Simulation summary

formula, symmetry, system, functional, calculated smallest valence-to-conduction band gap at the same k-point [eV], experiment
tetragonal SnZrHf2Se8, I-42m, -, r2SCAN meta-GGA, 1.070, -
CdH2O2, P-3m1, +3% uniaxial strain along [11-20], r2SCAN+rVV10, 2.538, -
zinc blende Si0.5Ge0.5, F-43m, (001)-plane biaxial strain: -0.75%, GW (G0W0 from PBE), 2.540, -
orthorhombic ordered Mo0.25W0.75S2, Imm2, -, vdW-DF-cx, 1.585, "Mo0.25W0.75S2 (alloy, P63/mmc): band gap = 2.27 eV (1 layer, 300 K, scanning tunnelling spectroscopy)"
monoclinic Al2InSb3, Cm, -, DFT (PBEsol), 0.632, -
Mg2HgSeTe2, I-4m2, -, DFT (PBE), 0.833, -
Zn3S2Se, P3m1, +3.6% biaxial strain in the (0001) plane, HSE06@PBE, 2.457, -
tetragonal BiOI, P4/nmm, -, GW (G0W0 from PBEsol), 2.700, "smallest direct gap = 1.94 eV (298 K, optical absorption)"